DFT results

Task: estimate the PBEsol+D3(BJ) result for ordered Cd₀.₂Hg₀.₆Mg₀.₂Se (R3m) (at 1.5 GPa).
Answer: volume 27.4 Å³/atom

Q: What does HSE06 give for MoW₅Ta₆ (Immm)?
A: The volume is 16.7 Å³/atom.

Task: estimate the mBEEF result for cubic Laves phase Fe₂Zr.
Answer: volume 14.6 Å³/atom
In the lab, it shows a volume of 14.83 Å³/atom (diffraction).

Task: estimate the HSE06+D3 result for C₁₀H₈N₂ (P2₁/c) (at 3 GPa).
Answer: volume 8.8 Å³/atom
Experimentally, C10H8N2 (P21/c) at ambient pressure has a volume of 10.67 Å³/atom (100 K, diffraction).

Q: What does SevenNet-0 (machine-learned potential) give for ordered Ba₀.₅Sr₀.₅ZrO₃ (R3m)?
A: The volume is 15.2 Å³/atom.

Task: estimate the HSE06 result for AlPdLi₂ (F4̄3m).
Answer: volume 14.0 Å³/atom
In experiments on it, the volume is 13.72 Å³/atom (diffraction).

Task: estimate the rMS-RPBEl result for YPb₃Te₄ (Cmmm).
Answer: volume 34.2 Å³/atom

Q: What does HSE06+D3 give for MoW₂Se₄Te₂ (P3m1)?
A: The volume is 22.3 Å³/atom.